Compound & Symmetry & System & Theory & Volume [Å^3/atom] & lab value \\
\hline
Y2Ga2AlInN6 & P1 & +0.8% biaxial strain in the (001) plane & DFT (PBE) & 14.2 & - \\
beta-CuCl & - & -1.6% [1$\bar{1}$00] uniaxial strain & RPBE & 21.4 & unstrained CuCl (P63mc): volume = 21.25 Å³/atom (diffraction) \\
Al5GaN6 & P31m & - & PET-MAD-S 1.6 (machine-learned potential) & 10.6 & - \\
wurtzite SiGe & P63mc & - & DFT (PBE) & 21.9 & - \\
PrTiO$_{3}$ & R$\bar{3}$c, #167 & +1% isotropic strain within the (0001) plane & DFT (PBE) & 12.3 & - \\
Ga6AlP2As5 & R3m & - & GFN1-xTB (tight binding) & 23.2 & - \\
FeB-type HfSi & - & +1% isotropic strain within the (001) plane & DFT (PBEsol) & 17.0 & unstrained HfSi (Pnma): volume = 16.97 Å³/atom (diffraction) \\
Ge$_{3}$Sn & R3m, #160 & - & DFT-LDA & 25.0 & - \\